* Ni2CuIn (P4/mmm): GGA-PBEsol lowest ω_opt(Γ) (< 0 if imaginary) 125.9 cm-1, basal-plane resistivity due to electron-phonon scattering at 300 K 10.09 μΩ cm, phonon-induced electrical resistivity in the c direction at 300 K 4.938 μΩ cm, electron-phonon coupling constant λ 0.118, electron mean free path λ (300 K) 21.84 nm
* monoclinic C3ClN (P2_1/m): HSE06+D3 mean atomic volume 18.9 Å³/atom
* orthorhombic Zr4N (Cmmm): r²SCAN density ρ 6.419 g/cm3, average nearest-neighbour interatomic distance 2.251 Å, cell parameter a 7.588 Å, lattice constant b 7.791 Å, length of lattice vector c 3.316 Å, average Zr-site bond length (first coordination sphere) 2.256 Å
* orthorhombic ZnZr3 (Cmcm), on the lattice of MgZr3: optB88-vdW electronic density of states near the Fermi level (within about 0.2 eV) 1.344 states/eV per atom
* trigonal VTe2 (P-3m1), +3.6% shear strain between [1-100] and [0001]: mBEEF (remark: doubtful: the cells may be in different spin or electronic states, so their differences needn't come from the stated change) electronic density of states near the Fermi level (within about 0.2 eV) 0.648 states/eV per atom, mean magnitude of the group velocity on the Fermi surface 2.833 10⁵ m/s, spin polarization near the Fermi level 63.38 %, largest atomic spin magnetic moment 1.826 μB
* orthorhombic Zr3PdPt2Zn3In3 (Imm2), at 20 GPa: vdW-DF2 theoretical VBM–CBM gap 0.00 eV
* orthorhombic ZnSbI (Cmcm): PET-OMat-S+D3(BJ) (machine-learned potential) (remark: without LO-TO splitting) ω_max(Γ) 226 cm-1
* SrPb3O4 (I4mm): MACE-MPA-0 (machine-learned potential) (remark: without LO-TO splitting) ω_max(Γ) 440 cm-1
* AgNCO (P21/m): HSE06+D3 mean atomic volume 15.9 Å³/atom [expt.: volume 14.89 Å³/atom (diffraction)]
* Cu2ZnSiS4 (Pc), +0.75% biaxial strain in the (001) plane: GGA-PBEsol E_strained − E_unstrained 0.993 meV atom⁻¹, mean in-plane stress σ∥ (positive = tensile) 1.207 GPa
* monoclinic ordered Sn0.25Si0.75 (Cm): HSE mean atomic volume 23.3 Å³/atom
* cubic Cs2NaGaF6 (Fm-3m): GAM theoretical minimum direct band gap 5.846 eV
* orthorhombic ordered Sc0.75In0.25N (Cmmm): HSE03 mean atomic volume 11.7 Å³/atom
* rhombohedral ordered PbS0.8Te0.2 (R-3m), -1% biaxial strain in the (11-20) plane: PBE0 theoretical VBM–CBM gap 1.38 eV
* CaCuF6 (R-3): DFT-LDA spin polarization near the Fermi level 98.98 %, largest atomic spin magnetic moment 0.466 μB
* cubic V6IrAl (Pm-3): r²SCAN ρ(300 K) 69.7 μΩ cm
* WC-type MoC, +1% biaxial strain in the (0001) plane: AM05 electronic density of states near the Fermi level (within about 0.2 eV) 0.213 states/eV per atom, mean magnitude of the group velocity on the Fermi surface 5.765 10⁵ m/s, E_strained − E_unstrained 4.683 meV atom⁻¹, mean in-plane stress σ∥ (positive = tensile) 7.750 GPa
* Mg3Zn2S5 (R3m), on the lattice of Cd3Zn2S5: GGA-PBEsol lowest ω_opt(Γ) (< 0 if imaginary) 47.53 cm-1, one-third of the trace of the high-frequency dielectric tensor 4.885, long-wavelength index of refraction (isotropic average) 2.210, birefringence (ne − no) -0.044
* rhombohedral K3Cu3P2 (R-3m): PET-OMAD-S (machine-learned potential) G_VRH 12.22 GPa, Hill-averaged Young's modulus 32.02 GPa, elastic stiffness coefficient c11 46.32 GPa, elastic stiffness coefficient c12 13.58 GPa, elastic stiffness coefficient c13 20.60 GPa, elastic stiffness coefficient c33 53.91 GPa
* tetragonal RbLaF4 (P4/mmm): GGA-PBEsol (remark: without LO-TO splitting) ω_max(Γ) 367 cm-1
* Cd3PbS3Te (P3m1): GGA-PBEsol (remark: without LO-TO splitting) ω_max(Γ) 288 cm-1
* rocksalt ScSe (Fm-3m), -1% biaxial strain in the (001) plane: DFT-LDA (remark: without LO-TO splitting) ω_max(Γ) 273 cm-1
* tetragonal LaYNb2O8 (I-4): evGW0@r²SCAN theoretical VBM–CBM gap 6.26 eV
* MoPt (Amm2): r²SCAN cell parameter a 4.466 Å, lattice constant b 8.470 Å, length of lattice vector c 4.827 Å, density ρ 15.88 g/cm3, average nearest-neighbour interatomic distance 2.745 Å [expt.: MoPt (phase not stated): density 15.7 g/cm³ (approximate)]
* orthorhombic ordered In0.4Ga0.2Al0.4As (Imm2): PET-MAD-S 1.6+D3(BJ) (machine-learned potential) bulk modulus 64 GPa
* trigonal AlHfNbO6 (P-31c): GGA-PBEsol elastic stiffness coefficient c13 122.0 GPa, elastic stiffness coefficient c33 264.8 GPa, elastic stiffness coefficient c44 105.2 GPa, isotropic Poisson ratio (VRH) 0.282, longitudinal wave velocity of the polycrystalline aggregate 7.097 km/s, S-wave velocity of the polycrystalline material 3.908 km/s
* monoclinic AgAuS2 (C2/m), -1% uniaxial strain along [100]: r²SCAN+D3(BJ) cell parameter a 7.450 Å, lattice constant b 3.523 Å, length of lattice vector c 6.637 Å, density ρ 7.697 g/cm3, average nearest-neighbour interatomic distance 2.394 Å, shortest bond length from Ag to its first coordination sphere 2.446 Å
* monoclinic Tl2HSBr (P2_1/m), -2% uniaxial strain along [100]: GGA-PBEsol low-frequency dielectric constant 31.5
* tetragonal RhSn2 (I4/mcm), +1% biaxial strain in the (001) plane: r²SCAN (remark: without LO-TO splitting) ω_max(Γ) 228 cm-1
* YAP (YAlO3), -0.8% biaxial strain in the (001) plane: r²SCAN lowest ω_opt(Γ) (< 0 if imaginary) 131.4 cm-1, one-third of the trace of the high-frequency dielectric tensor 3.852, long-wavelength index of refraction (isotropic average) 1.963 [expt.: unstrained YAlO3 (Pnma): refractive index 1.95 (298 K, Ce-activated); unstrained YAlO3 (orthorhombic distorted perovskite (Pbnm), Pnma): electronic permittivity 3.7 (single crystal, along c, 300 K, spectroscopic ellipsometry)]
* orthorhombic ordered Ba0.25Sr0.5Ca0.25Se (Cmmm), +1.5% biaxial strain in the (010) plane, other dimensions held: r²SCAN low-frequency dielectric constant 11.9
* hexagonal ReIn (P6/mmm): SevenNet-0 (machine-learned potential) bulk modulus 135 GPa